Calculated properties

When the (100) surface of MoIrCuAl6 in I4mm (8.0 Å film) is calculated with GGA-PBE (remark: doubtful: it includes the strain energy of another functional's geometry), the surface energy per unit area is 1.3 J m-2.
We ran r2SCAN meta-GGA on a Ga dopant on a Si site (GaSi) (next to 4 Si and 4 Ti) in Ti3ZrSi8 in Amm2, #38 (1 of 24 replaced) and found that its energy of substitution is -0.1 eV.
When a C dopant on a N site (CN) in Co2Mn2N in Cmmm, #65 (1 of 5 replaced) is calculated with GGA-PBEsol, the lattice parameter a is 5.622 Å, the b-axis lattice constant is 6.402 Å, the unit cell dimension c is 2.755 Å, the average bond length at the dopant site (6 nearest neighbors) is 1.901 Å and the volumetric strain based on volume per atom is 0.017 %.
We ran GGA-PBE on a Ge dopant on a Si site (GeSi) (next to 1 Mo, 5 Si and 4 W) in MoW3Si8 in Pmmm, #47 (1 of 16 replaced) and found that its lattice parameter a is 3.239 Å, its b-axis lattice constant is 6.471 Å, its unit cell dimension c is 7.899 Å, its average bond length at the dopant site (10 nearest neighbors) is 2.663 Å and its volumetric strain based on volume per atom is 0.775 %.
We ran PET-OMat-S (machine-learned potential) on a Se dopant on a Br site (SeBr) in a sheet of CuCa2O2Br2 (1 of 8 replaced) and found that its energy of substitution is 2.0 eV.
When a P dopant on a S site (PS) (site 2 of 3) in TiZrS3Se in P3m1, #156 (1 of 12 replaced) is calculated with DFT-LDA, the energy of substitution is 2.3 eV.
We ran r2SCAN meta-GGA on the (100) surface of NaAlGe in P4/nmm (8.4 Å film) and found that its E_vac − E_CBM is 3.1 eV.
When a (100)-oriented ReVSi4 surface in C2/m, #12 (t_film = 15.4 Å) is calculated with DFT-LDA (remark: doubtful: it includes the strain energy of another functional's geometry), the surface energy per unit area is 2.7 J m-2.
When a Ta dopant on a Lu site (TaLu) in fluorite-type LuH2 in Fm-3m, #225 (1 of 8 replaced) is calculated with r2SCAN meta-GGA, the lattice parameter a is 4.914 Å, the average bond length at the dopant site (8 nearest neighbors) is 1.978 Å and the volumetric strain based on volume per atom is -4.640 %.
When PdSe2 in Pa-3, #205 is calculated with rVV10, the density of states N(E) averaged over approximately EF ± 0.4 eV is 0.573 states/eV per atom.
We ran HSE06@PBE on In6Se3Te2S in Cm, #8 and found that its calculated VBM–CBM gap is 0.9 eV.
We ran GGA-PBE on a (100)-oriented BaTeS2 surface in P-421m, #113 (t_film = 14.4 Å) (remark: doubtful: it includes the strain energy of another functional's geometry) and found that its surface energy per unit area is 0.3 J m-2.
Experiment gives KNO3 (Pnma) a = 6.431 Å (on the paper's own axes) and a density of 2.109 g/cm³ (α, orthorhombic, G0_2). When KNO3 phase IV in Pnma is calculated with DFT-LDA, the lattice parameter a is 5.884 Å, the b-axis lattice constant is 5.268 Å, the unit cell dimension c is 8.943 Å, the ρ_calc is 2.422 g/cm3, the mean NN distance is 1.539 Å and the minimum atomic pair distance r_min is 1.250 Å.
When neutral antisite Mg on the Sn sublattice (MgSn) in Sn2MgBr6 in P-31m, #162 (supercell size: 27 atoms, reference: pure elements) is calculated with PET-OMat-S (machine-learned potential), the formation enthalpy is -1.9 eV.
When a (11-20)-oriented Ti3ZrN4 surface in R-3m, #166 (t_film = 4.6 Å) is calculated with r2SCAN meta-GGA, the density of states N(E) averaged over approximately EF ± 0.2 eV is 0.475 states/eV per atom.
We ran GGA-PBEsol on a (110)-oriented AgZn2Sr surface in P4/mmm, #123 (t_film = 4.9 Å) and found that its mean NN distance is 2.802 Å, its extent of the slab's atomic coordinates along the surface normal is 3.146 Å and its minimum atomic pair distance r_min is 2.569 Å.
When a (11-20)-oriented AlGaInAs3 surface in P3m1, #156 (t_film = 8.3 Å) is calculated with HSE06 hybrid DFT, the calculated smallest valence-to-conduction band gap at the same k-point is 1.850 eV.
When a (11-20)-oriented GaBN2 surface in P3m1, #156 (t_film = 5.7 Å) is calculated with GGA-PBEsol, the ionisation energy is 5.2 eV.
We ran DFT-LDA on a (110)-oriented L10 NiFe surface in P4/mmm, #123 (t_film = 8.7 Å) (remark: doubtful: it includes the strain energy of another functional's geometry) and found that its surface energy per unit area is 3.0 J m-2.
When In2O3 (R-3c) is measured, the optical gap is 3.7 eV (corundum (α)). When corundum-type In2O3 in R-3c is calculated with HSE06@PBE, the calculated VBM–CBM gap is 2.7 eV.
When a neutral S-on-Sb antisite in KSbS2 in C2/c (32-atom cell, from the pure elements) is calculated with PET-OMat-S (machine-learned potential), the formation enthalpy is 1.8 eV.
We ran GGA-PBEsol on a neutral vacancy on the Ir sublattice (VIr) (site 1 of 2) in AlZnIr4B4 in C2/m, #12 (periodic cell with 30 atoms) (remark: doubtful: the average over energy may be far from the value at the Fermi level itself, and can even change the other way) and found that its density of states N(E) averaged over approximately EF ± 0.4 eV is 0.224 states/eV per atom.
We ran GGA-PBEsol on Ni substituting for Li in Li6CoCl8 in I4/mmm (1 in 12) (remark: doubtful) and found that its energy of substitution is 3.4 eV.
We ran GGA-PBE on a (0001) film of Al2O3 (ca. 9 Å thick) and found that its calculated smallest valence-to-conduction band gap at the same k-point is 4.880 eV.